Simulation summary

* rhombohedral Mn3TeO6 in R-3, rhombohedral: PBEsol+DMFT at 600 K, paramagnetic maximum instantaneous local moment along a single axis (DMFT) 4.87 μB, max. long-lived local moment mz (DMFT, PM phase) 4.9 μB, DMFT band gap in the paramagnetic phase 2.8 eV; vs experiment: band gap 2.6 eV (powder, UV-vis diffuse reflectance)
* trigonal KNiPO4·3H2O in P3, trigonal: r²SCAN+U+rVV10 highest magnetic moment on any atom 1.74 μB, spontaneous magnetization 0.00 T, E(lowest non-FM order) − E(FM) -1 meV per magnetic atom
* hexagonal NaSc2TaC2 in P6_3/mmc, hexagonal: r²SCAN mean atomic volume 17 Å^3/atom
* rhombohedral Co5NbO8 in R-3m, rhombohedral: r²SCAN mean atomic volume 11 Å^3/atom
* orthorhombic CsThPS in Pnma, orthorhombic: r²SCAN mean atomic volume 33 Å^3/atom
* rhombohedral Si3(NH3)Cl11N in R3, rhombohedral: r²SCAN+D4 D_calc 1.57 g cm⁻³
* CeRe2SiC in Cmcm: r²SCAN magnetization M 0.0 μ_B/atom
* orthorhombic Ti2NiCu in Pmmn, orthorhombic: PBE B0 131 GPa
* tetragonal LaAu2GaGe in I4mm, tetragonal: r²SCAN B0 100 GPa
* orthorhombic YCoC2 in Amm2, orthorhombic: r²SCAN magnetization M 0.0 μ_B/atom
* cubic LiMgPtSb in F-43m, cubic: r²SCAN magnetization M 0.0 μ_B/atom
* hexagonal Ti2CdN in P6_3/mmc, hexagonal: r²SCAN magnetization M 0.0 μ_B/atom